Experiment gives AgInS2 (Pna21) a band gap of 1.98 eV (300 K, polarized electroreflectance). According to HSE06, orthorhombic silver indium disulfide has a calculated electronic band gap of 1.6 eV.
At the r2SCANh level, orthorhombic TaVO5 (space group Pnma, No. 62) shows a calculated electronic band gap of 3.4 eV.
At the HSE06 level, rhombohedral TlIn3(BO3)4 (space group R-3c, No. 167) shows a calculated electronic band gap of 3.9 eV.
At the HSE06 level, cubic CsAcTe2 (space group Fd-3m, No. 227) shows a calculated electronic band gap of 2.3 eV.